Simulation summary

## Cu3In2AlO6, slab cut parallel to the (100) plane, ≈14-Å-thick layer with the outermost O substituted by S, indices in the ordered crystal's lattice basis
optB86b-vdW results
computed energy gap: 0.0 eV

## Mg5CdSeTe5 (Cm)
HSE06@PBE results
computed energy gap: 2.8 eV

## YBi2SbS6 (Cm), two-dimensional structure, 2-layer
vdW-DF-cx results
computed energy gap: 0.8 eV

## quartz-type germanium dioxide
HSE06@PBE results
computed energy gap: 5.0 eV
experimental value: band gap 6.6 eV (hexagonal, quartz type)

## TiCoGe (P31m)
LDA results
computed energy gap: 0.0 eV

## La2Pt3AuSn3Si (P1)
PBEsol results
computed energy gap: 0.0 eV

## (010) PdPtTe2 surface (P21/m), film thickness 4.0 Å
PBEsol results
computed energy gap: 0.0 eV

## scheelite-type CaMoO4 (I41/a), (001) surface, 11.3 Å film
PBE results
computed energy gap: 3.2 eV
experimental value: bulk CaMoO4 (I41/a): band gap 3.87 eV (powder, optical band gap)

## delafossite silver indium oxide (R-3m)
HSEsol results
computed energy gap: 1.6 eV
experimental value: optical gap 2.1 eV (from a Tauc plot, at an unstated temperature, by diffuse reflectance, on a powder)

## RuNi3 (Pmmn)
PBE results
computed energy gap: 0.0 eV

## Rb2PdC2 (P-3m1)
HSE06@PBE results
computed energy gap: 2.5 eV
experimental value: optical gap 2.77 eV (at the absorption edge's inflection point, at an unstated temperature, by diffuse reflectance, on a powder)

## (10-10) MgZnO2 surface (R-3m), film thickness 5.3 Å
PBE results
computed energy gap: 1.0 eV
experimental value: MgZnO2 (alloy, P63mc): band gap 4.5 eV (film)

## zinc-blende hafnium carbide (F-43m)
HSE06@PBE results
computed energy gap: 0.9 eV

## Y3Ni2PdAl3 (P-6)
revPBE results
computed energy gap: 0.0 eV

## (11-20) NiCuAl3 surface (P-3m1), film thickness 4.1 Å
LDA results
computed energy gap: 0.0 eV

## (100) SrSnP surface (P4/nmm), film thickness 10.8 Å
LDA results
computed energy gap: 0.0 eV
experimental value: bulk SrSnP (P4/nmm): band gap 0 eV (a metal, no gap)